According to HSE06@PBE, SbBN2 [#164] has a calculated widest gap near the Fermi level of 2.462 eV and a calculated gap between filled and empty levels of 2.462 eV.
According to HSE06, 2H-MoTe2 [#194] has a calculated widest gap near the Fermi level of 1.130 eV and a calculated gap between filled and empty levels of 1.130 eV. As measured, it has a band gap of 1.0 eV (2H, bulk, indirect).
According to HSE06@PBE, ordered Mg0.5Zn0.5SiO3 [#146] has a calculated widest gap near the Fermi level of 6.605 eV and a calculated gap between filled and empty levels of 6.605 eV.
According to PBE, Ni-site Al in Ni2SiO4 [#227] (sublattice concentration 1/8) has a calculated widest gap near the Fermi level of 0.823 eV and a calculated gap between filled and empty levels of 0.000 eV.
At the PBEsol level, As-site S in GaAs [#119] (-3% (001) epitaxial strain, dopant fraction 1/16) shows a calculated widest gap near the Fermi level of 0.335 eV and a calculated gap between filled and empty levels of 0.000 eV. In the lab, undoped GaAs (zincblende, F-43m) shows a band gap of 1.42 eV (297 K, earlier measurement quoted from literature).
According to r²SCAN, Be-site Au in BeF2 [#180] (sublattice concentration 1/9) has a calculated widest gap near the Fermi level of 2.416 eV and a calculated gap between filled and empty levels of 1.816 eV.
According to HSE06@PBE, a neutral Ga-on-Al antisite (site 4 of 4) in GaAl4P5 [Cm] (30-atom cell) has a calculated widest gap near the Fermi level of 2.259 eV and a calculated gap between filled and empty levels of 2.259 eV.
At the LDA level, beta-CsCl shows a calculated widest gap near the Fermi level of 4.742 eV and a calculated gap between filled and empty levels of 4.742 eV. In experiments on CsCl (Pm-3m), the band gap is 8.2 eV.
At the PBE+D3(BJ) level, Al-site Ge in ordered Ga0.75Al0.25As [#25] (sublattice concentration 1/4) shows a calculated widest gap near the Fermi level of 0.437 eV and a calculated gap between filled and empty levels of 0.000 eV. Experimentally, Ga0.75Al0.25As (alloy, F-43m) has a band gap of 1.81 eV (film, 300 K, direct, reflectivity).
According to PBEsol, O substituting for N (next to 3 In and 3 Sc) in Sc2In2GaN5 [R3m] (1 in 20) has a calculated widest gap near the Fermi level of 0.986 eV and a calculated gap between filled and empty levels of 0.000 eV.
According to HSEsol, Cl substituting for O in layered LiCoO2 [R-3m] (1 in 14) has a calculated widest gap near the Fermi level of 2.278 eV, a calculated gap between filled and empty levels of 0.000 eV, a net spin moment of the cell of 1 μB and a largest spin moment on one atom of 0.381 μB.
At the PBE level, SnPbO2 [#74] shows a calculated widest gap near the Fermi level of 0.571 eV and a calculated gap between filled and empty levels of 0.571 eV.
According to HSE06, Ti substituting for Sn (next to 6 S) in Sn2S3Se [P3m1] (under +1% of biaxial strain in the (0001) plane, 1 in 8) has a calculated widest gap near the Fermi level of 0.838 eV and a calculated gap between filled and empty levels of 0.838 eV.
According to HSE06, the neutral Mo vacancy (next to 3 S and 3 Te) in a sheet of Mo3S4Te2 (calculated in a cell of 27 atoms) has a calculated widest gap near the Fermi level of 0.677 eV and a calculated gap between filled and empty levels of 0.424 eV.
According to r²SCAN, a neutral W-on-Te antisite in a sheet of WSeTe (36-atom cell) has a calculated widest gap near the Fermi level of 0.590 eV and a calculated gap between filled and empty levels of 0.000 eV.
According to PBEsol, Zn substituting for Ga in a sheet of InGaTe2 (1 in 9) has a calculated widest gap near the Fermi level of 1.029 eV and a calculated gap between filled and empty levels of 0.000 eV.